First-principles data

crystal & symmetry & method & shear modulus [GPa] & Young's modulus [GPa] & observed \\
\hline
HfPt5In & P4/mmm & LDA & 90 & 236 & - \\
PbSn6GeTe8 & Fm-3m & r²SCAN+rVV10 & 33 & 79 & - \\
Pr2PdO4 & I4/mmm & r²SCAN & 58 & 153 & - \\
SrNi2Ge2 & I4/mmm & PBEsol & 39 & 101 & - \\
LaAc4Mg2AlSi2N10 & P21/m & r²SCAN+rVV10 & 67 & 173 & - \\
Cs2SrO2 & R-3m & r²SCAN & 8 & 22 & - \\
SiB2O5 & Pna21 & r²SCAN & 20 & 43 & - \\
D8m Mo5Si3 & - & r²SCAN & 132 & 337 & shear modulus 126 GPa (single crystal, average of single-crystal elastic constants), Young's modulus 323 GPa (single crystal, average of single-crystal elastic constants) \\
Y7Ir16O45(BO3) & P31m & r²SCAN & 54 & 143 & - \\
LiGdMg2(BF4)8 & C2/m & r²SCAN+rVV10 & 17 & 41 & - \\
ordered W0.5Mo0.5O3 & Pmn21 & r²SCAN+rVV10 & 55 & 130 & - \\
Zn2WO4 & C2/c & r²SCAN+U & 45 & 117 & - \\
NaMnW2O8 & P-1 & r²SCAN & 49 & 124 & - \\
KTi4GeO2Te2 & P4/mmm & r²SCAN & 31 & 81 & - \\
ScPt4In & Amm2 & r²SCAN & 73 & 195 & - \\
Pt2SnBi & Pmmn & r²SCAN+rVV10 & 38 & 103 & - \\